DFT results

When Sb8Te3 (space group #166) is calculated with vdW-DF3-opt2, the volume is 31.8 Å³ per atom.
When CdHo4S2 (space group #63) is calculated with DFT-r2SCAN, the volume is 24.3 Å³ per atom.
When Ga2IrNi5 (space group #55) is calculated with DFT-r2SCAN, the volume is 11.7 Å³ per atom.
We ran DFT-r2SCAN on Ca2CeO4 (space group #55) and found that its volume is 14.5 Å³ per atom.
When La2PdCu3 (space group Pmma) is calculated with DFT-r2SCAN, the volume is 21.1 Å³ per atom.
Experiment gives ScAlO3 (Pnma) a volume of 9.30 Å³/atom (diffraction). We ran DFT-r2SCAN on scandium orthoaluminate perovskite (space group #62) and found that its volume is 9.3 Å³ per atom.
We ran HSEsol on Ag2CdS4Si (space group #121) and found that its volume is 21.6 Å³ per atom.
We ran r2SCAN+rVV10 on AgKS4Y2 (space group #63) and found that its volume is 23.6 Å³ per atom.
We ran DFT-r2SCAN on Nb3Se6Tl2 (space group #155) and found that its volume is 24.6 Å³ per atom.
We ran DFT-r2SCAN on Ba3O7Ti2 (space group #42) and found that its volume is 14.4 Å³ per atom.
As measured, HfNi2 (Fd-3m) has a volume of 13.72 Å³/atom (diffraction). We ran DFT-r2SCAN on C15 HfNi2 and found that its volume is 13.5 Å³ per atom.
We ran DFT-r2SCAN on Ir2GaB2 (space group I4/mmm) and found that its volume is 11.4 Å³ per atom.
When BaLa17O36Sc6 (space group #1) is calculated with DFT-r2SCAN, the volume is 16.6 Å³ per atom.
We ran r2SCAN+rVV10 on ordered ZnTe0.5S0.5 (space group #122) and found that its volume is 23.4 Å³ per atom.
We ran r2SCAN+U on Ba16NiSc7Mo8O48 (space group Fmmm) and found that its volume is 13.7 Å³ per atom.
When MnMo2Te4 (space group #12) is calculated with r2SCAN+rVV10, the volume is 24.2 Å³ per atom.
We ran DFT-r2SCAN on Ni4PtU (space group #216) and found that its volume is 13.2 Å³ per atom.
In experiments on CsO2Sm (P63/mmc), the volume is 19.49 Å³/atom (diffraction). We ran DFT-r2SCAN on CsO2Sm (space group #194) and found that its volume is 19.5 Å³ per atom.
When AuBe35O36 (space group #156) is calculated with DFT-r2SCAN, the volume is 7.1 Å³ per atom.
When La(HCO2)3 (lanthanum(III) formate) (space group #160) is calculated with DFT-r2SCAN, the volume is 10.7 Å³ per atom.
When Ca3O9Si2Sn (space group #14) is calculated with DFT-HSE06, the volume is 12.9 Å³ per atom.
When BeGe2N4Zn (space group #82) is calculated with DFT-r2SCAN, the volume is 10.2 Å³ per atom.
When Se2Y3 (space group #62) is calculated with DFT-r2SCAN, the volume is 24.6 Å³ per atom.
When Cr2O8Zr (space group #164) is calculated with DFT-r2SCAN, the volume is 15.1 Å³ per atom.